Computed values

(11-20) hexagonal NbMoN2 surface [P-6m2, no. 187], thickness t = 5.8 Å / PBE / work function: 3.8 eV
(11-20) rhombohedral HfTiSi2 surface [R-3m, no. 166], thickness t = 7.6 Å / r2SCAN / work function: 4.3 eV
(001) B20 AuBe surface, thickness t = 7.0 Å / PBEsol+D3(BJ) / work function: 4.3 eV
FeMoSi2, (001) film, thickness: approx. 9 Å, indexing: ordered cell, substitution: Ta for outermost Mo / PBE / work function: 3.5 eV
(100) rutile-type iridium oxide surface, thickness t = 4.5 Å / PBE / work function: 6.0 eV
trigonal germanium diselenide (GeSe2) [P-3m1, no. 164], sheet, 3 monolayers / r2SCAN (remark: doubtful) / work function: 5.8 eV
InSe [Pnnm], (010) surface, 16.6 Å film / r2SCAN / work function: 4.3 eV; vs experimental value: InSe (R3m): work function = 4.5 eV ((001) face, XPS secondary-electron cutoff)
(110) MoB-type tungsten monoboride surface, thickness t = 4.4 Å / PBE / work function: 4.7 eV
(11-20) rhombohedral CoNiSi4 surface [R-3m, no. 166], thickness t = 5.7 Å / PBE / work function: 4.9 eV
(001) orthorhombic WTiIr2O8 surface [Immm, no. 71], thickness t = 9.8 Å / PBEsol / work function: 5.2 eV
(111) fcc ruthenium surface, thickness t = 8.8 Å / PBE / work function: 4.9 eV; vs experimental value: Ru (P63/mmc): work function = 4.66 eV
(010) orthorhombic IrPt surface [Pmmn, no. 59], thickness t = 11.6 Å / PBEsol / work function: 5.7 eV
(11-20) hexagonal BaPtSb surface [P-6m2, no. 187], thickness t = 9.1 Å / PBE / work function: 3.5 eV
TiSSe [P3m1], sheet, 4 layers / LDA (remark: doubtful) / work function: 5.7 eV
cobalt (Co), (0001) film, around 14 angstroms thick, outermost cobalt swapped out for silver / PBEsol / work function: 4.9 eV
dhcp K [P63/mmc], (10-10) surface, 8.2 Å film / PBEsol / work function: 2.4 eV; vs experimental value: K (Im-3m): work function = 2.3 eV (approximate)